GdCrAs₃₀Te₁₆Se₃₂ [Cm, #8]
functional: r2SCAN+rVV10
remark: the magnetic order is undecided
largest atomic moment: 7.01 μB
magnetisation: 0.06 T
lead of parallel spins over the best other order: 0.0 meV per magnetic atom

indium antimonate [I4₁md, #109]
functional: HSE
calculated band gap: 2.2 eV

Hf2Nb3Al2Si2 [Pnma]
functional: r²SCAN
net magnetic moment: 0.0 μB per atom

scandium aluminate [R3̄, #148]
functional: r²SCAN
volume: 10 Å³ per atom
observed: ScAlO3 (Pnma): volume = 9.30 Å³/atom (293 K, diffraction)

Li₁₅Mg₃N₇ (lithium magnesium nitride) [P3m1, #156]
functional: HSE
calculated band gap: 2.6 eV

BaLa₄Ce₄N₁₀ (barium lanthanum cerium nitride) [P2/m, #10]
functional: a learned potential, on a structure that the potential relaxed and DFT didn't
volume by a learned potential, on a structure that it relaxed and DFT didn't: 18.51 Å³ per atom
formation energy by a learned potential, on a structure that it relaxed and DFT didn't: -1.349 eV per atom
energy above rivals by a learned potential, on a structure that it relaxed and DFT didn't: 60 meV per atom

Ba2CeRuO6 [Fm-3m]
functional: r²SCAN
shear modulus: 65 GPa
Young's modulus: 169 GPa

Sr₂CaSbBO₃ [P6₃/m, #176]
functional: r²SCAN
formation energy: -2.6 eV per atom

Li3AsO4 [Pmn21], (120) surface
functional: r2SCAN+rVV10
surface energy: 0.7 J/m²

ordered KGa₀.₅Al₀.₅Se₂ [I4̄2m, #121], (110) surface plane
functional: r²SCAN
ionization potential: 3.5 eV

YWO₄ (yttrium tungsten oxide) [P2/c, #13]
functional: r²SCAN
calculated least direct gap: 0.60 eV

YScGe₂ (yttrium scandium germanide) [Amm2, #38]
functional: r2SCAN+rVV10
bulk modulus: 93 GPa

InHF₂ [Pnma, #62]
functional: r2SCAN+rVV10
formation energy: -1.8 eV per atom

RuPd7 [P63/mmc]
functional: r²SCAN
net magnetic moment: 0.7 μB per atom

Pr₂CoRu₃Si₄ (praseodymium cobalt ruthenium silicide) [P4̄m2, #115]
functional: r²SCAN
formation energy: -0.9 eV per atom

Cu₁₆Zn₈Si₇PoTe₃₂ [P4̄2m, #111]
functional: HSEsol
energy above competing phases: 13 meV/atom